First-principles data

Within HSE06@PBE, a neutral sulfur vacancy (site 5 of 7) in Mo4S7Se in Pm (24-atom cell) is found to have a calculated largest Eg near the Fermi energy of 0.681 eV and a calculated HOMO-LUMO energy gap ΔEHL of 0.681 eV.
A neutral gallium interstitial in lithium thiogallate (LiGaS2) in R3m (28-atom cell) was studied in DFT-PBE, where its calculated largest Eg near the Fermi energy equals 1.413 eV and its calculated HOMO-LUMO energy gap ΔEHL equals 0.000 eV. Measurements on LiGaS2 (Pna21) find an optical gap of 4.02 eV (at 80 K, from a Tauc plot of absorption, on a single crystal).
Within rev-vdW-DF2, BaN8OSi6 in Imm2 is found to have a calculated largest Eg near the Fermi energy of 4.248 eV and a calculated HOMO-LUMO energy gap ΔEHL of 4.248 eV.
Within LAK, a zinc dopant on an aluminum site in aluminum arsenide (AlAs) (6.25% Zn) is found to have a calculated largest Eg near the Fermi energy of 2.126 eV and a calculated HOMO-LUMO energy gap ΔEHL of 0.000 eV. When undoped AlAs (F-43m) is measured, the band gap is 2.17 eV (indirect, approximate).
An indium dopant on a silicon site (site 1 of 4) in GeN4Si2 in Pm (1 in 8) was studied in DFT-PBEsol (remark: doubtful: the moment doesn't fit the electron count, so bands are partly filled on this k-mesh), where its calculated largest Eg near the Fermi energy equals 3.101 eV and its calculated HOMO-LUMO energy gap ΔEHL equals 0.000 eV.
Within DFT-PBE, an aluminum dopant on a germanium site in GeN4SiSn in Imma (1 in 4) (remark: doubtful: the moment doesn't fit the electron count, so bands are partly filled on this k-mesh) is found to have a calculated largest Eg near the Fermi energy of 1.755 eV and a calculated HOMO-LUMO energy gap ΔEHL of 0.000 eV.
A vanadium dopant on a titanium site (site 1 of 2) in HfO8Ti3 in C222 (1 in 9) was studied in DFT-HSE06 (remark: doubtful), where its calculated largest Eg near the Fermi energy equals 2.765 eV.
An antimony dopant on a germanium site (site 6 of 6) in Ge3Si2Sn in Cm (1 in 18) was studied in r2SCAN+rVV10, where its calculated largest Eg near the Fermi energy equals 0.437 eV and its calculated HOMO-LUMO energy gap ΔEHL equals 0.000 eV.
A hydrogen dopant on an oxygen site in calcium selenate (CaSeO4) in I4_1/a (1 in 16) was studied in DFT-PBEsol (remark: doubtful), where its calculated largest Eg near the Fermi energy equals 1.228 eV.
Hf2O8TiZr in I-4 was studied in revTPSS, where its calculated largest Eg near the Fermi energy equals 3.532 eV and its calculated HOMO-LUMO energy gap ΔEHL equals 3.532 eV.
A phosphorus dopant on a sulfur site in wurtzite zinc sulfide in P6_3mc (25% P) was studied in DFT-PBE, where its calculated largest Eg near the Fermi energy equals 1.074 eV and its calculated HOMO-LUMO energy gap ΔEHL equals 0.000 eV. As measured, undoped ZnS (2H, P63mc) has a band gap of 3.89 eV.
Within HSE06@PBE, aluminum nitride (AlN) in F-43m is found to have a calculated largest Eg near the Fermi energy of 4.586 eV and a calculated HOMO-LUMO energy gap ΔEHL of 4.586 eV. Experiment gives it a band gap of 5.34 eV (zincblende).
Within rSCAN, Nb substituting for W in WO3 in P4/nmm (25% Nb) is found to have a calculated largest Eg near the Fermi energy of 1.173 eV and a calculated HOMO-LUMO energy gap ΔEHL of 0.000 eV. Experiment gives undoped WO3 (P21/c) a band gap of 2.8 eV (approximate).
Within DFT (LDA), a substitutional bromine dopant in sulfur (S) in P3_121 (under +1.5% of biaxial strain in the (0001) plane, 1 in 24) is found to have a calculated largest Eg near the Fermi energy of 0.928 eV and a calculated HOMO-LUMO energy gap ΔEHL of 0.226 eV. Experiment gives undoped S (Fddd) a band gap of 2.65 eV (direct).
MgO2Zn in C2/m was studied in PBE+rVV10L, where its calculated largest Eg near the Fermi energy equals 2.190 eV and its calculated HOMO-LUMO energy gap ΔEHL equals 2.190 eV. In experiments on Mg0.5Zn0.5O (alloy), the band gap is 4.5 eV (film, metastable solid solution).
A neutral cadmium vacancy (next to 3 S and 1 Se) in Cd3SSeTe in P3m1 (24-atom cell) was studied in DFT-PBEsol, where its calculated largest Eg near the Fermi energy equals 0.717 eV and its calculated HOMO-LUMO energy gap ΔEHL equals 0.000 eV.